DFT results

Crystal & Space group & Case & Functional & Remark & Result & lab value \\
\hline
MgTe & F$\bar{4}$3m, No. 216 & biaxially strained by +0.8% in the (001) plane & PBEsol on HSE06 bands+SOC & - & electron mobility at 300 K (mean over directions) 429.7 cm²/(V s); electron mobility at 300 K (in the strained plane, on average) 430.7 cm²/(V s); electron mobility at 300 K (normal to the strained plane) 427.9 cm²/(V s); hole mobility at 300 K (mean over directions) 33.36 cm²/(V s); hole mobility at 300 K (in the strained plane, on average) 31.17 cm²/(V s); hole mobility at 300 K (normal to the strained plane) 37.76 cm²/(V s) & - \\
Janus SnSSe & - & +2% [11$\bar{2}$0] uniaxial strain & PBEsol on HSE06 bands+SOC & - & electron mobility at 300 K (mean over directions) 98.19 cm²/(V s); electron mobility at 300 K (along the stress) 143.2 cm²/(V s); electron mobility at 300 K (across the stress, on average) 75.72 cm²/(V s); hole mobility at 300 K (mean over directions) 14.88 cm²/(V s); hole mobility at 300 K (along the stress) 12.12 cm²/(V s); hole mobility at 300 K (across the stress, on average) 16.26 cm²/(V s) & - \\
wurtzite CdSe & P63mc & -1.5% biaxial strain in the (11-20) plane & PBEsol on HSE06 bands+SOC & - & electron mobility at 300 K (mean over directions) 731.8 cm²/(V s); electron mobility at 300 K (in the strained plane, on average) 723.9 cm²/(V s); electron mobility at 300 K (normal to the strained plane) 747.4 cm²/(V s); hole mobility at 300 K (mean over directions) 46.81 cm²/(V s); hole mobility at 300 K (in the strained plane, on average) 53.49 cm²/(V s); hole mobility at 300 K (normal to the strained plane) 33.45 cm²/(V s) & unstrained CdSe (P63mc): electron mobility = 650 cm²/(V s) (295 K), hole mobility = 50 cm²/(V s) (300 K) \\
SrTe & P6$_3$/mmc, No. 194 & -2.4% [11$\bar{2}$0] uniaxial strain & PBEsol on HSE06 bands+SOC & - & electron mobility at 300 K (mean over directions) 51.68 cm²/(V s); electron mobility at 300 K (along the stress) 46.18 cm²/(V s); electron mobility at 300 K (across the stress, on average) 54.43 cm²/(V s); hole mobility at 300 K (mean over directions) 65.39 cm²/(V s); hole mobility at 300 K (along the stress) 89.31 cm²/(V s); hole mobility at 300 K (across the stress, on average) 53.44 cm²/(V s) & - \\
ScGa$_2$N$_3$ & Imm2, No. 44 & - & PBEsol on HSE06 bands+SOC & - & electron mobility at 300 K (mean over directions) 867.0 cm²/(V s); hole mobility at 300 K (mean over directions) 33.48 cm²/(V s) & - \\
YScAl$_2$N$_4$ & C2/m, No. 12 & - & PBEsol on HSE06 bands+SOC & doubtful & electron mobility at 300 K (mean over directions) 342.8 cm²/(V s); electron mobility at 300 K (in the strained plane, on average) 364.2 cm²/(V s); electron mobility at 300 K (normal to the strained plane) 299.9 cm²/(V s); hole mobility at 300 K (mean over directions) 232.2 cm²/(V s); hole mobility at 300 K (in the strained plane, on average) 265.6 cm²/(V s); hole mobility at 300 K (normal to the strained plane) 165.4 cm²/(V s) & - \\
Mg3HgS4 & P-43m & - & PBEsol on HSE06 bands+SOC & - & electron mobility at 300 K (mean over directions) 192.9 cm²/(V s); electron mobility at 300 K (along the stress) 192.9 cm²/(V s); electron mobility at 300 K (across the stress, on average) 192.9 cm²/(V s) & - \\
wurtzite ZnO & P63mc & +1.8% shear strain between [1-100] and [11-20] & PBEsol on HSE06 bands+SOC & - & electron mobility at 300 K (mean over directions) 340.3 cm²/(V s) & unstrained ZnO (zincite, P63mc): electron mobility = 200 cm²/(V s) (lattice mobility) \\
ordered Ge$_{0.25}$Si$_{0.75}$ & Cmcm, No. 63 & - & PBEsol on HSE06 bands+SOC & doubtful & electron mobility at 300 K (mean over directions) 896.5 cm²/(V s); electron mobility at 300 K (in the strained plane, on average) 883.0 cm²/(V s); electron mobility at 300 K (normal to the strained plane) 923.5 cm²/(V s); hole mobility at 300 K (mean over directions) 968.3 cm²/(V s); hole mobility at 300 K (in the strained plane, on average) 931.7 cm²/(V s); hole mobility at 300 K (normal to the strained plane) 1041 cm²/(V s) & - \\
delafossite AgAlO2 & R-3m & -2.25% uniaxial strain along [1-100] & PBEsol on HSE06 bands+SOC & - & electron mobility at 300 K (mean over directions) 95.19 cm²/(V s); electron mobility at 300 K (along the stress) 53.13 cm²/(V s); electron mobility at 300 K (across the stress, on average) 116.2 cm²/(V s); hole mobility at 300 K (mean over directions) 16.98 cm²/(V s); hole mobility at 300 K (along the stress) 25.90 cm²/(V s); hole mobility at 300 K (across the stress, on average) 12.51 cm²/(V s) & - \\
PtS & P42/mmc & +2.25% shear strain between [110] and [001] & PBEsol on HSE06 bands+SOC & - & electron mobility at 300 K (mean over directions) 387.2 cm²/(V s) & - \\
AlBP2 & P-4m2 & - & PBEsol on HSE06 bands+SOC & - & electron mobility at 300 K (mean over directions) 277.9 cm²/(V s); electron mobility at 300 K (in the basal plane) 242.8 cm²/(V s); electron mobility at 300 K (along c) 348.3 cm²/(V s); electron mobility at 300 K (along the stress) 242.8 cm²/(V s); electron mobility at 300 K (across the stress, on average) 295.5 cm²/(V s); hole mobility at 300 K (in the basal plane) 473.2 cm²/(V s) & - \\
pseudocubic Si$_3$P$_4$ & P$\bar{4}$3m, No. 215 & - & PBEsol on HSE06 bands+SOC & - & electron mobility at 300 K (mean over directions) 300.9 cm²/(V s); hole mobility at 300 K (mean over directions) 122.8 cm²/(V s) & - \\
SiP & R$\bar{3}$m, No. 166 & - & PBEsol on HSE06 bands+SOC & - & electron mobility at 300 K (mean over directions) 196.9 cm²/(V s); electron mobility at 300 K (in the basal plane) 195.9 cm²/(V s); electron mobility at 300 K (along c) 198.9 cm²/(V s) & - \\
CuPt-ordered GaP$_{0.5}$As$_{0.5}$ & - & - & PBEsol on HSE06 bands+SOC & - & electron mobility at 300 K (mean over directions) 1583 cm²/(V s); electron mobility at 300 K (in the basal plane) 1803 cm²/(V s); electron mobility at 300 K (along c) 1145 cm²/(V s); hole mobility at 300 K (mean over directions) 466.6 cm²/(V s); hole mobility at 300 K (in the basal plane) 614.2 cm²/(V s); hole mobility at 300 K (along c) 171.4 cm²/(V s) & GaP0.5As0.5 (alloy, F-43m): electron mobility = 250 cm²/(V s) (single crystal, film, 1.5e+17 carriers per cm³, 300 K, epitaxial, n-type, Se, Te or Sn doped) \\
CaGeS$_2$ & Pm, No. 6 & - & PBEsol on HSE06 bands+SOC & - & electron mobility at 300 K (mean over directions) 147.5 cm²/(V s); hole mobility at 300 K (mean over directions) 217.9 cm²/(V s) & - \\
3R-MoSSe & R3m, No. 160 & biaxially strained by +0.75% in the (0001) plane & PBEsol on HSE06 bands+SOC & doubtful & electron mobility at 300 K (mean over directions) 110.1 cm²/(V s); electron mobility at 300 K (in the strained plane, on average) 164.4 cm²/(V s) & - \\
RbGaSbH & P3m1 & - & PBEsol on HSE06 bands+SOC & - & electron mobility at 300 K (mean over directions) 1323 cm²/(V s); electron mobility at 300 K (in the basal plane) 1857 cm²/(V s); electron mobility at 300 K (along c) 255.4 cm²/(V s); hole mobility at 300 K (mean over directions) 259.5 cm²/(V s); hole mobility at 300 K (in the basal plane) 385.7 cm²/(V s); hole mobility at 300 K (along c) 6.986 cm²/(V s) & - \\
Ga$_2$AlPSb$_2$ & I$\bar{4}$m2, No. 119 & - & PBEsol on HSE06 bands+SOC & - & electron mobility at 300 K (mean over directions) 706.3 cm²/(V s); electron mobility at 300 K (in the basal plane) 769.1 cm²/(V s); electron mobility at 300 K (along c) 580.6 cm²/(V s); hole mobility at 300 K (mean over directions) 1100 cm²/(V s); hole mobility at 300 K (in the basal plane) 1321 cm²/(V s); hole mobility at 300 K (along c) 659.7 cm²/(V s) & - \\
ordered Sc$_{0.5}$In$_{0.5}$N & P$\bar{4}$m2, No. 115 & +1.5% [001] uniaxial strain & PBEsol on HSE06 bands+SOC & - & electron mobility at 300 K (mean over directions) 667.5 cm²/(V s); electron mobility at 300 K (along the stress) 547.2 cm²/(V s); electron mobility at 300 K (across the stress, on average) 727.7 cm²/(V s); hole mobility at 300 K (mean over directions) 44.23 cm²/(V s); hole mobility at 300 K (along the stress) 53.16 cm²/(V s); hole mobility at 300 K (across the stress, on average) 39.77 cm²/(V s) & - \\
AgSiAs & R3m, No. 160 & - & PBEsol on HSE06 bands+SOC & doubtful & electron mobility at 300 K (mean over directions) 1707 cm²/(V s); electron mobility at 300 K (in the basal plane) 1713 cm²/(V s) & - \\
InAlO3 & R3m & - & PBEsol on HSE06 bands+SOC & - & electron mobility at 300 K (mean over directions) 315.8 cm²/(V s); electron mobility at 300 K (in the basal plane) 329.7 cm²/(V s); electron mobility at 300 K (along c) 288.0 cm²/(V s); electron mobility at 300 K (in the strained plane, on average) 308.9 cm²/(V s); electron mobility at 300 K (normal to the strained plane) 329.7 cm²/(V s) & - \\
InGaP2 & P3m1 & at 1.5 GPa & PBEsol on HSE06 bands+SOC & - & electron mobility at 300 K (mean over directions) 2106 cm²/(V s); electron mobility at 300 K (in the basal plane) 2357 cm²/(V s); electron mobility at 300 K (along c) 1604 cm²/(V s); hole mobility at 300 K (mean over directions) 189.6 cm²/(V s); hole mobility at 300 K (in the basal plane) 224.6 cm²/(V s); hole mobility at 300 K (along c) 119.4 cm²/(V s) & Ga0.5In0.5P (alloy, F-43m): electron mobility = 3000 cm²/(V s) (2e+15 carriers per cm³, 300 K, n-type, undoped), hole mobility = 40 cm²/(V s) (1e+18 carriers per cm³, 300 K, p-type, Zn-doped) \\
BaCaSn & P4/nmm, No. 129 & - & PBEsol on HSE06 bands+SOC & - & electron mobility at 300 K (mean over directions) 215.5 cm²/(V s); electron mobility at 300 K (in the basal plane) 273.9 cm²/(V s); electron mobility at 300 K (along c) 98.91 cm²/(V s) & - \\
tetragonal SiS$_2$ & - & - & PBEsol on HSE06 bands+SOC & - & electron mobility at 300 K (mean over directions) 131.1 cm²/(V s); electron mobility at 300 K (in the basal plane) 119.1 cm²/(V s); electron mobility at 300 K (along c) 155.0 cm²/(V s); electron mobility at 300 K (in the strained plane, on average) 137.1 cm²/(V s); electron mobility at 300 K (normal to the strained plane) 119.1 cm²/(V s); hole mobility at 300 K (mean over directions) 23.02 cm²/(V s) & - \\
GeSiO4 & Cmmm & -3% biaxial strain in the (001) plane & PBEsol on HSE06 bands+SOC & - & electron mobility at 300 K (mean over directions) 370.3 cm²/(V s); electron mobility at 300 K (in the strained plane, on average) 321.9 cm²/(V s); electron mobility at 300 K (normal to the strained plane) 467.1 cm²/(V s) & - \\
ZnAl2Te4 & P-42m & - & PBEsol on HSE06 bands+SOC & - & electron mobility at 300 K (mean over directions) 266.5 cm²/(V s); electron mobility at 300 K (in the basal plane) 273.4 cm²/(V s); electron mobility at 300 K (along c) 252.5 cm²/(V s); hole mobility at 300 K (mean over directions) 70.19 cm²/(V s); hole mobility at 300 K (in the basal plane) 75.46 cm²/(V s); hole mobility at 300 K (along c) 59.66 cm²/(V s) & - \\
ordered ZnS$_{0.5}$Se$_{0.5}$ & P3m1, No. 156 & +1.5% [0001] uniaxial strain & PBEsol on HSE06 bands+SOC & - & electron mobility at 300 K (mean over directions) 474.5 cm²/(V s); electron mobility at 300 K (along the stress) 508.2 cm²/(V s); electron mobility at 300 K (across the stress, on average) 457.7 cm²/(V s); hole mobility at 300 K (mean over directions) 69.90 cm²/(V s); hole mobility at 300 K (along the stress) 23.09 cm²/(V s); hole mobility at 300 K (across the stress, on average) 93.31 cm²/(V s) & - \\
In2S3 & Imm2 & +1% uniaxial strain along [100] & PBEsol on HSE06 bands+SOC & - & electron mobility at 300 K (mean over directions) 168.1 cm²/(V s); electron mobility at 300 K (along the stress) 148.4 cm²/(V s); electron mobility at 300 K (across the stress, on average) 177.9 cm²/(V s) & In2S3 (β, I41/amd): electron mobility = 17.6 cm²/(V s) (298 K, n-type, highest reported value) \\
Sr2AuP & R-3m & - & PBEsol on HSE06 bands+SOC & - & electron mobility at 300 K (mean over directions) 221.4 cm²/(V s); electron mobility at 300 K (in the basal plane) 205.6 cm²/(V s); electron mobility at 300 K (along c) 253.0 cm²/(V s) & - \\
AgAlS$_2$ & R$\bar{3}$m, No. 166 & - & PBEsol on HSE06 bands+SOC & - & electron mobility at 300 K (mean over directions) 214.6 cm²/(V s); electron mobility at 300 K (in the basal plane) 213.7 cm²/(V s); electron mobility at 300 K (along c) 216.5 cm²/(V s); hole mobility at 300 K (mean over directions) 34.75 cm²/(V s); hole mobility at 300 K (in the basal plane) 40.31 cm²/(V s); hole mobility at 300 K (along c) 23.64 cm²/(V s) & - \\
ordered In$_{0.5}$Al$_{0.5}$N & P3m1, No. 156 & - & PBEsol on HSE06 bands+SOC & - & electron mobility at 300 K (mean over directions) 981.5 cm²/(V s); electron mobility at 300 K (in the basal plane) 960.1 cm²/(V s); electron mobility at 300 K (along c) 1024 cm²/(V s); hole mobility at 300 K (mean over directions) 37.15 cm²/(V s); hole mobility at 300 K (in the basal plane) 47.34 cm²/(V s); hole mobility at 300 K (along c) 16.77 cm²/(V s) & - \\